First-principles data

Formula & Space group & Case & Method & Result & experimental value \\
\hline
TaAu3 & P-6m2 & - & DFT (PBEsol) & electronic density of states near the Fermi level (within about 0.2 eV) 0.444 states/eV per atom; mean Fermi velocity ⟨v$_F$⟩ 6.136 10⁵ m/s; free-carrier plasma energy averaged over all directions 5.653 eV; intraband plasma energy for polarisation parallel to the basal plane 6.071 eV; ħω_p,c 4.707 eV; (ρλ)_avg over directions 11.26 10⁻¹⁶ Ω m² & - \\
Hf6NbCr2In3 & Cmmm & - & DFT (r2SCAN) & mean separation ⟨d⟩ between niobium and its 8 closest neighbors 2.861 Å & - \\
Al3N2P & P3m1 & - & hybrid DFT (HSE06) & frequency of the lowest Γ-point optical mode (negative values denote imaginary frequencies) 126.2 cm-1 & - \\
In2AsSb & C2/m & - & DFT (PBEsol) & length of lattice vector a 7.024 Å; unit-cell parameter b 4.054 Å; c 7.399 Å; ρ$_{calc}$ 7.086 g/cc; average distance from each atom to its closest neighbor 2.876 Å; mean separation ⟨d⟩ between arsenic and its 6 closest neighbors 2.824 Å & - \\
monoclinic AsBa$_3$Br$_3$P$_2$Sr$_3$ & Cm & - & DFT (r2SCAN) & low-frequency dielectric constant 12.2 & - \\
trigonal Cu$_3$Hg$_2$Pd & P-3m1 & - & DFT (r2SCAN) & frequency of the lowest Γ-point optical mode (negative values denote imaginary frequencies) 53.97 cm-1 & - \\
tetragonal CaNi$_2$Y & P4/mmm & on the lattice of CaYPt2 & DFT (r2SCAN) & frequency of the lowest Γ-point optical mode (negative values denote imaginary frequencies) 76.20 cm-1 & - \\
beta-CN$_2$Sr & R-3m & at 4 GPa & PET-OMat-S (machine-learned potential) & volume 16.6 Å^3/atom & CN2Sr (R-3m) at ambient pressure: volume = 17.12 Å³/atom (293 K, diffraction) \\
trigonal GeSn$_2$ & P3m1 & +4.5% uniaxial strain along [0001] & DFT (PBEsol) & electronic density of states near the Fermi level (within about 0.4 eV) 0.186 states/eV per atom; strain energy 12.81 meV/atom; σ (uniaxial, tension positive) 2.908 GPa & - \\
chalcopyrite AgSe$_2$Tl & - & - & DFT (LDA) & bulk modulus B 55 GPa & - \\
trigonal F$_6$GeLiNa & P312 & - & r²SCAN+SOC & ΔE$_f$ -2.95 eV per atom & - \\
wurtzite AsGa & P6$_3$mc & - & AFQMC & atomization energy per atom 3.386 eV per atom & AsGa (ZnS type, F-43m): cohesive energy = 146 kcal/mol, or 3.17 eV per atom (atomization enthalpy at 298 K, thermochemical cycle) \\